Computed values

Within r²SCAN, antiperovskite Ca3GeN (remark: without LO-TO splitting) is found to have a highest-frequency Γ mode without LO–TO splitting of 351 cm-1.

Within r²SCAN, Ti6Si2B in P-62m (remark: without LO-TO splitting) is found to have a highest-frequency Γ mode without LO–TO splitting of 602 cm-1.

monoclinic In2GaAlS6 in C2/c was studied in r²SCAN (remark: without LO-TO splitting), where its highest-frequency Γ mode without LO–TO splitting equals 484 cm-1.

monoclinic Zn2Sn2SbAs3 in C2 was studied in r2SCAN+rVV10 (remark: without LO-TO splitting), where its highest-frequency Γ mode without LO–TO splitting equals 237 cm-1.

LaInTeO6 in P312 was studied in r²SCAN (remark: without LO-TO splitting), where its highest-frequency Γ mode without LO–TO splitting equals 699 cm-1.

Within r²SCAN, Y2MgGeO6 in R-3 (remark: without LO-TO splitting) is found to have a highest-frequency Γ mode without LO–TO splitting of 735 cm-1.

Within r2SCAN+U, trigonal SrMnTeO6 in P312 (remark: without LO-TO splitting) is found to have a highest-frequency Γ mode without LO–TO splitting of 699 cm-1.

Within r²SCAN, trigonal SnGeSiO6 in P312 (remark: without LO-TO splitting) is found to have a highest-frequency Γ mode without LO–TO splitting of 785 cm-1.

β-lithium orthovanadate was studied in r²SCAN (remark: without LO-TO splitting), where its highest-frequency Γ mode without LO–TO splitting equals 852 cm-1. In experiments on it, the highest zone-centre phonon is 884 cm⁻¹ (powder, infrared absorption).

monoclinic Ca3Ce2ZrN6 in C2/m was studied in r²SCAN (remark: without LO-TO splitting), where its highest-frequency Γ mode without LO–TO splitting equals 548 cm-1.

Mg2SeBr2 in R-3m was studied in r2SCAN+rVV10 (remark: without LO-TO splitting), where its highest-frequency Γ mode without LO–TO splitting equals 338 cm-1.

tetragonal Rb2NaHoF6 in I4/m was studied in r²SCAN (remark: without LO-TO splitting), where its highest-frequency Γ mode without LO–TO splitting equals 505 cm-1.

trigonal sodium sulphite in P-3 was studied in r²SCAN (remark: without LO-TO splitting), where its highest-frequency Γ mode without LO–TO splitting equals 979 cm-1.

monoclinic Ca4Hf4O11 in Pm was studied in r²SCAN (remark: without LO-TO splitting), where its highest-frequency Γ mode without LO–TO splitting equals 790 cm-1.

monoclinic Sr2TmTaO6 in P21/c was studied in r²SCAN (remark: without LO-TO splitting), where its highest-frequency Γ mode without LO–TO splitting equals 815 cm-1.

monoclinic Zr4Zn2O in C2/m was studied in r²SCAN (remark: without LO-TO splitting), where its highest-frequency Γ mode without LO–TO splitting equals 441 cm-1.

trigonal InHfTaO6 in P-31c was studied in r²SCAN (remark: without LO-TO splitting), where its highest-frequency Γ mode without LO–TO splitting equals 746 cm-1.

Cu3Nb2O8 in P-1 was studied in r²SCAN (remark: without LO-TO splitting), where its highest-frequency Γ mode without LO–TO splitting equals 869 cm-1. Experiment gives it a highest zone-centre phonon of 886 cm⁻¹ (powder, 295 K, Raman).

Within r²SCAN, orthorhombic La2MoTe3O12 in Pnma (remark: without LO-TO splitting) is found to have a highest-frequency Γ mode without LO–TO splitting of 919 cm-1.

Within r²SCAN, monoclinic KBa2P5O15 in Pc (remark: without LO-TO splitting) is found to have a highest-frequency Γ mode without LO–TO splitting of 1288 cm-1.

tetragonal SrLaMo2O8 in I-4 was studied in r2SCAN+U (remark: without LO-TO splitting), where its highest-frequency Γ mode without LO–TO splitting equals 893 cm-1.

Within r2SCAN+U, pyrochlore iron trifluoride (remark: without LO-TO splitting) is found to have a highest-frequency Γ mode without LO–TO splitting of 600 cm-1.

orthorhombic Rb3TaO4 in Pnma was studied in r²SCAN (remark: without LO-TO splitting), where its highest-frequency Γ mode without LO–TO splitting equals 845 cm-1.

triclinic TaV2O6 in P1 was studied in r2SCAN+U (remark: without LO-TO splitting), where its highest-frequency Γ mode without LO–TO splitting equals 828 cm-1.

Within r2SCAN+rVV10, cubic Ca4P2Te in Fd-3m (remark: without LO-TO splitting) is found to have a highest-frequency Γ mode without LO–TO splitting of 314 cm-1.

Ba3SrSb2O9 in P-1 was studied in r²SCAN (remark: without LO-TO splitting), where its highest-frequency Γ mode without LO–TO splitting equals 747 cm-1.

Within r²SCAN, hexagonal aluminum phosphite in P63/m (remark: without LO-TO splitting) is found to have a highest-frequency Γ mode without LO–TO splitting of 2544 cm-1.

monoclinic CuNiO2 in C2/m was studied in r2SCAN+U (remark: without LO-TO splitting), where its highest-frequency Γ mode without LO–TO splitting equals 570 cm-1.

Within r²SCAN, tetragonal gallium(III) phosphide in P42/mnm (remark: without LO-TO splitting) is found to have a highest-frequency Γ mode without LO–TO splitting of 399 cm-1. Measurements on GaP (zinc blende, F-43m) find a highest zone-centre phonon of 367 cm⁻¹ (Raman spectroscopy).

Within r²SCAN, monoclinic silver metaborate in C2/m (remark: without LO-TO splitting) is found to have a highest-frequency Γ mode without LO–TO splitting of 1233 cm-1.

Within r2SCAN+rVV10, Cu2Al2Te3S in C2 (remark: without LO-TO splitting) is found to have a highest-frequency Γ mode without LO–TO splitting of 392 cm-1.

Sr4Cr3O9 in P1 was studied in r2SCAN+U (remark: without LO-TO splitting), where its highest-frequency Γ mode without LO–TO splitting equals 687 cm-1.